Calculated properties

Formula & Symmetry & Case & Functional & Calculated band gap [eV] & experimental value \\
\hline
Hf2GeSiTe2 & No. 115 & ε_biax = +2% in the (001) plane & PBEsol & 0.0 & - \\
InGa7Se4S4 & No. 8 & uniaxially strained by -1% along [010] & HSE06@PBE & 1.9 & - \\
KSnAs & No. 194 & - & HSEsol & 0.0 & KSnAs (P63mc): band gap 0.65 eV (powder, diffuse reflectance) \\
CaTiO3 & P4mm & - & HSE06 & 3.9 & CaTiO3 (orthorhombic, Pnma): band gap 3.6 eV \\
NaMgAs & P4/nmm & -0.5% uniaxial strain along [100] & GW (G₀W₀@PBE) & 1.9 & - \\
GaAl4Sb5 & Imm2 & -2.25% biaxial strain in the (010) plane & HSE06@PBE & 1.3 & Al0.8Ga0.2Sb (alloy, F-43m): band gap 1.49 eV (300 K, cast ingot, p-type 8.6e17 to 2.8e18 cm-3, optical) \\
monoclinic Cr3Se4 & - & - & HSE06 & 0.0 & - \\
BiSbSe3 & - & 2D sheet, biaxial strain ε_∥ = +1.5% & PBE0@PBE & 1.6 & - \\
HfTiO4 & P-4m2 & - & PBEsol+U & 2.6 & HfTiO4 (orthorhombic, Pbcn): optical gap 3.42 eV (nanostructure, nanocrystalline sputtered film, allowed indirect transition, optical transmission) \\
CdZnSnO4 & No. 51 & - & PBEsol & 0.5 & - \\
hexagonal Gd2O3 & P-3m1 & - & LDA & 2.7 & Gd2O3 (bixbyite, Ia-3): band gap 5.3 eV \\
W3Ta5 & No. 10 & cell parameters taken from W3Mo5 & PBEsol & 0.0 & - \\